Computed values

| compound | symmetry | case | method | remark | result | observed |
|---|---|---|---|---|---|---|
| HgCd4SeTe4 | No. 160 | +0.75% equibiaxial strain in (0001) | HSE | - | calculated minimum direct band gap 0.779 eV | - |
| KRbSe | No. 216 | - | PBEsol+D3(BJ) | - | calculated minimum direct band gap 2.178 eV | - |
| zinc-blende magnesium telluride | - | ε = +2% along [001], all other strain components zero | evGW@r2SCAN | - | calculated minimum direct band gap 4.304 eV | unstrained MgTe (F-43m): band gap = 3.5 eV (quoted in the Experimental column of Table 1) |
| Ga4AlP4Sb | Imm2 | -3% biaxial strain in the (001) plane, other dimensions held | HSE | - | calculated minimum direct band gap 1.244 eV; strain-induced change in total energy 24.03 meV per atom; direction-averaged in-plane stress σ_ip (positive for tension) -6.242 GPa | - |
| ZnCdAl2Br8 | No. 1 | - | DD-r2SCANH | - | calculated minimum direct band gap 5.038 eV | - |
| HfNiPb | No. 216 | - | r2SCAN0 | - | calculated minimum direct band gap 2.408 eV | - |
| RbNa2AuO2 | No. 58 | - | r2SCAN0 | - | calculated minimum direct band gap 4.463 eV | - |
| B4PSb3 | R3m | - | rMS-RPBEl | - | calculated minimum direct band gap 1.026 eV | - |
| KNa2Au3SbP | R3m | +1.6% biaxial strain in the (0001) plane, other dimensions held | rev-vdW-DF2 | - | calculated minimum direct band gap 0.566 eV | - |
| Ga8NP7 | No. 115 | in the Al8NP7 lattice | optB88-vdW | - | calculated minimum direct band gap 0.661 eV | - |
| AgNCO | No. 63 | under biaxial strain of +2% in the (100) plane, other dimensions fixed | LDA | doubtful: it relaxed to a cell whose proportions differ from the given one's by over 8% | calculated minimum direct band gap 1.773 eV | - |
| K2HgSnTe4 | No. 121 | in the Rb2HgSnTe4 lattice | LDA | - | calculated minimum direct band gap 0.549 eV | - |